Calculated properties

According to DFT-HSE06, AlIn2Sb3 (space group P3m1) has a computed bandgap energy of 0.79 eV.

At the DFT-PBEsol level, Zn6Au3CdRh2 (space group I4mm) shows a compression modulus of 138 GPa.

In the lab, unstrained Sn2Rh (I4/mcm) shows a volume of 19.37 Å³/atom (diffraction). According to DFT (LDA), Sn2Rh (space group I4/mcm) (ε_biax = +3% in the (110) plane) has a volume of 19.7 A^3/atom.

At the HSE12s level, Cu2BaSiSe2Te2 (space group C2) shows an electron effective mass of 0.46 m₀.